Simulation summary

crystal  symmetry  system  observed  theory  calculated electronic band gap [eV]
Mo4S5Se3  Pm  Pm order with 25% unlike pairs  -  PBE+D3(BJ)  0.6
Cs3KRb2Cl3Br3  Cmm2  +3.6% biaxial strain in the (010) plane  -  HSE06@PBE  5.1
orthorhombic LiTaO3  Cmcm, No. 63  (100) in-plane biaxial strain of -1%  unstrained LiTaO3 (R3c): band gap 4.7 eV  hybrid DFT (HSE06)  5.3
Pb2SSe  Amm2  -  PbS0.5Se0.5 (alloy, Fm-3m): band gap 0.33 eV (300 K)  LDA (VWN)  0.6
rhombohedral MgHgS2  R3m, No. 160  (0001) in-plane biaxial strain of +1.5%  -  HSE06@PBE  1.6
In2BSb3  Imm2  +1.2% uniaxial strain along [001]  -  DFT-PBE  0.0
hexagonal PbZnS2  P-6m2, No. 187  -  -  vdW-DF-C09  0.3
trigonal InGaP2  P3m1, No. 156  -  Ga0.5In0.5P (alloy, F-43m): band gap 1.92 eV (298 K, totally disordered alloy, near 1:1 Ga:In)  GW (G0W0 from PBE)  1.4
trigonal GaAl2Sb3  P3m1, No. 156  +2.4% axial strain along [0001] at fixed cross-section  -  DFT-PBE  0.3
2H-WSSe  P6_3mc, No. 186  (0001) in-plane biaxial strain of -1%  WSSe (P3m1): optical gap 1.84 eV (film, 1 layer, photoluminescence band centre)  GW (G0W0 from LDA)  1.4
tetragonal In3As2Sb  I-4m2, No. 119  -  -  B3LYP  0.5
KNbSe2  P63/mmc  -3% biaxial strain in the (0001) plane, other dimensions held  -  GW (G0W0 from PBE)  1.1
L12 NaPb3  -  -  band gap 0 eV (cubic, a metal, no gap)  WC+SOC  0.0
Mn3Se2  P4mm  +2.25% shear strain between [100] and [001]  -  WC  0.0
cubic SrTiO3  Pm-3m, No. 221  -  band gap 3.25 eV (perovskite, ellipsometry)  GW (G0W0 from PBE)  3.2
cubic Al2PAs  F-43m, No. 216  -  -  DFT (LDA)  1.4